First-principles data

formula & space group & case & functional & remark & result & measured \\
\hline
zinc-blende GaP & #216 & - & HSE06+D3 & - & average volume per atom 19.7 Å³ per atom & volume 20.24 Å³/atom (diffraction) \\
LiSrHf7O16 & P1 & - & DFT (PBEsol) & - & formation energy per atom -3.30 eV/atom & - \\
WC-type HfS & #187 & - & r2SCAN+rVV10 & - & average volume per atom 17.0 Å³ per atom & - \\
NbBe & #63 & - & r2SCAN meta-GGA & - & theoretical density 6.36 g/cm3; energy of cohesion 5.26 eV/atom; density of states at the Fermi level 0.765 per eV per atom & - \\
YThPd2 & #38 & (102) slab, slab: large & r2SCAN meta-GGA & - & meta-GGA (r2SCAN) adsorption energy for *H -1.149 eV & - \\
Bi3SbSe6 & #11 & neutral selenium-site vacancy (V(Se)), Se-rich & r2SCAN+D4 & - & E_form 1.59 eV & - \\
LaAlTeO6 & #163 & - & HSE06 with spin-orbit coupling & - & difference between the direct and fundamental band gaps (HSE06+SOC) 0.17 eV; SOC-induced band gap narrowing (HSE06) 0.00 eV & - \\
Ba3Pt8Tl & #160 & (0001) slab & r2SCAN meta-GGA & - & surface energy σ 0.98 J/m2 & - \\
Ba8Pt8Te9O47 & #1 & no spin & r2SCANh & - & calculated bandgap energy 2.60 eV & - \\
NdMn3V4O12 & Im-3 & (110) surface & r2SCAN meta-GGA & - & surface energy σ 1.41 J/m2 & - \\
Sr2GeO4 & I4/mmm & - & r2SCAN meta-GGA & - & self-trapped hole level depth 1.48 eV; hole self-trapping energy 0.473 eV & - \\
URuSb2 & #129 & - & r2SCAN+rVV10 & - & total magnetic moment per atom 0.00 μB per atom & - \\
Ag2CdO4 & #88 & - & the study of doping limits (r2SCAN, against HSE06's band edges) & - & p-type doping limit relative to the valence band maximum 0.26 eV; n-type Fermi-level pinning position below the conduction band edge -1.02 eV & - \\
ordered In0.5Al0.5N & #26 & - & HSE06 hybrid DFT & - & formation energy per atom -0.68 eV/atom & - \\
Sc3GaO6 & #206 & - & G₀W₀@r2SCAN & - & calculated E_g^G₀W₀ 4.97 eV & - \\
Ti5Rh6Ge & #10 & - & r2SCAN meta-GGA & - & ΔE for the lowest-energy site swap of two unlike atoms 0.20 eV & - \\
ordered Hg0.25Zn0.75Se & #31 & silver-on-mercury substitution (Ag(Hg)) & r2SCAN+rVV10, against HSE06's band edges & - & acceptor charge transition level referenced to the VBM 0.15 eV; depth of the defect's deepest level from the nearer band edge 0.15 eV & - \\
SrAu2In2 & P4/nmm & - & r2SCAN meta-GGA & - & average volume per atom 25.0 Å³ per atom & SrAu2In2 (Pnma): volume 24.10 Å³/atom (273 K, diffraction) \\
Sr2CuO3 & Immm & - & r2SCAN meta-GGA & - & B_0 108 GPa & - \\
BaGa2O4 & #173 & - & r2SCAN meta-GGA & - & theoretical density 5.15 g/cm3; energy relative to competing phases 6 meV/atom; energy of cohesion 5.17 eV/atom & - \\
AgAu5Si & #123 & (001) slab & r2SCAN meta-GGA & - & surface energy σ 0.82 J/m2 & - \\
stannite-type Ag2ZnSnS4 & - & - & r2SCAN+rVV10 & - & Wulff shape elongation 1; Wulff shape flatness 1.15; Wulff area fraction of the main facet family 19 %; area-weighted mean surface energy from the Wulff construction 0.61 J/m2; formation energy of a 5-nanometer particle -0.359 eV/atom; equilibrium morphology sphericity 0.96 & - \\
ordered Cd0.8Zn0.2S & #160 & gap: HSE06, wavelength: 589, thickness: 500 & r2SCAN with independent particles and HSE06's gap, at 589 nm & - & refractive index at 589 nm (for photon energies below the direct gap) 2.48; birefringence Δn at 589 nm for a photon energy below the direct gap 0.004 & - \\
KNa2GdBr6 & #146 & - & r2SCAN+rVV10 & the magnetic order is undecided & total magnetic moment per atom 0.70 μB per atom & - \\